Computed values

(11$\bar{2}$0) WMo$_3$N$_4$ surface (P$\bar{6}$m2), d$_{slab}$ = 5.7 Å
functional: DFT (PBE)
D(E) averaged from about 0.2 eV below to about 0.2 eV above E$_F$: 0.566 states/eV per atom

InAlNSb (P3m1), point defect V$_\text{N}^{0}$, 36 atoms/cell
functional: vdW-DF-C09
D(E) averaged from about 0.4 eV below to about 0.4 eV above E$_F$: 0.233 states/eV per atom

AgCu3O2 (Cmce), (110) surface, 8.7 Å film
functional: r²SCAN+D4
remark: doubtful: it includes the strain energy of another functional's geometry
specific surface energy: 1.22 J m-2

(110) TiAg surface (P4/nmm), d$_{slab}$ = 6.0 Å
functional: WC
D(E) averaged from about 0.2 eV below to about 0.2 eV above E$_F$: 1.206 states/eV per atom

GeNiSi (F-43m), (110) surface, 9.8 Å film
functional: DFT (PBEsol)
D(E) averaged from about 0.2 eV below to about 0.2 eV above E$_F$: 0.337 states/eV per atom

alpha-GeSe (Pnma), sheet, 2 layers
functional: rev-vdW-DF2
IP: 4.72 eV
experiment: GeSe (orthorhombic (GeS-type, Pnma)): ionisation energy 5.47 eV (photoemission)

NaAgH$_2$F$_4$ (C2/m)
functional: DFT-LDA
remark: doubtful: it includes the strain energy of another functional's geometry
E$_f$: -1.90 eV/atom

PtCu3 (Pm-3m)
functional: DFT (PBE)
bulk modulus K: 169 GPa

hexagonal GeSb$_4$Te$_7$ (P$\bar{3}$m1), point defect Ge$_\text{Sb}^{0}$ (site 1 of 2), 36-atom supercell, referenced to the pure elements
functional: optB88-vdW
remark: doubtful: it includes the strain energy of another functional's geometry
E$_f$: 0.07 eV

Pd3Ni (C2/c)
functional: DFT (PBEsol)
calculated E$_{gap}$: 0.00 eV

NaTaO3 (R3c), (11-20) surface, 8.2 Å film
functional: PBE0@PBE
calculated E$_{gap}$: 5.41 eV
experiment: bulk NaTaO3 (perovskite, Pnma): band gap 4.0 eV (approximate)

HfZrCN (R3m)
functional: DFT (PBEsol)
D(E) averaged from about 0.4 eV below to about 0.4 eV above E$_F$: 0.231 states/eV per atom

Ba$_2$NbRuO$_6$ (Fm$\bar{3}$m)
functional: r2SCAN meta-GGA
D(E) averaged from about 0.4 eV below to about 0.4 eV above E$_F$: 0.262 states/eV per atom
spin polarization near the Fermi level: -89.31 %
Hill shear modulus: 76.26 GPa
Young's modulus (Voigt–Reuss–Hill average): 200.6 GPa
maximum local spin moment: 0.632 Bohr magnetons
polycrystalline Poisson's ratio ν (Hill average): 0.315

Cs4BaBr6 (R-3c)
functional: DFT (PBE)
average high-frequency dielectric constant: 2.644
n$_{avg}$ (long-wavelength limit, mean over directions): 1.626
signed birefringence (n$_ε$ − n$_ω$): 0.013

Ta$_2$NbCr$_3$N$_6$ (P31m)
functional: r2SCAN meta-GGA
density: 8.059 g/cm³
mean nearest-neighbor separation: 1.937 angstrom
lattice constant a: 5.455 angstrom
lattice constant c: 5.555 angstrom
average distance from Nb to its 4 nearest neighbors: 2.113 angstrom
average distance from Ta to its 4 nearest neighbors: 2.067 angstrom

(010) BiSI surface (Pnma), d$_{slab}$ = 8.3 Å
functional: r2SCAN meta-GGA
IP: 6.23 eV
experiment: BiSI (Pnma): ionisation energy 6.1 eV (approximate, BiOI contamination on sample surface)

Ge4SSe2Te (Pm), neutral Ge-on-Te antisite, 32-atom cell, from the pure elements
functional: SevenNet-l3i5 (machine-learned potential)
remark: doubtful: it includes the strain energy of another functional's geometry
E$_f$: 1.03 eV

Sn$_3$S$_2$Se$_4$ (P3m1), point defect Bi$_\text{Sn}$ (site 2 of 3), site fraction 1/12
functional: r²SCAN+D3(BJ)
ΔE$_{sub}$: 1.14 eV

InGaNAs (P3m1)
functional: DFT (PBEsol)
cell volume per atom: 18.8 Å^3/atom

Sn$_2$PbSiGe$_4$ (Pm), point defect Bi$_\text{Sn}$ (next to 4 Ge), 25% Bi substitution
functional: DFT (PBEsol)
D(E) averaged from about 0.4 eV below to about 0.4 eV above E$_F$: 0.282 states/eV per atom

Ta$_5$Sb$_4$ (I4/m)
functional: DFT (PBEsol)
density: 12.54 g/cm³
mean nearest-neighbor separation: 2.794 angstrom
lattice constant a: 10.23 angstrom
lattice constant c: 3.524 angstrom
average distance from Sb to its 6 nearest neighbors: 2.849 angstrom
experiment: a = 10.236, c = 3.542 Å (293 K, diffraction)

(11$\bar{2}$0) TaNbC$_2$ surface (R$\bar{3}$m), d$_{slab}$ = 9.5 Å
functional: DFT (PBE)
work function: 3.90 eV

Ge$_4$TeSe$_3$ (R3m)
functional: optB88-vdW
bulk modulus K: 38 GPa
experiment: Ge4TeSe3 (alloy, P63mc): bulk modulus 20 GPa (synchrotron powder XRD in a diamond anvil cell)

Rb$_2$NaAgTi$_2$O$_6$ (C2)
functional: DFT (PBEsol)
remark: doubtful: the cell and its end members may not have kept one structure
E$_{mix}$ (ref. RbNaTiO$_3$ and RbAgTiO$_3$, both C2/c): 1.654 meV per atom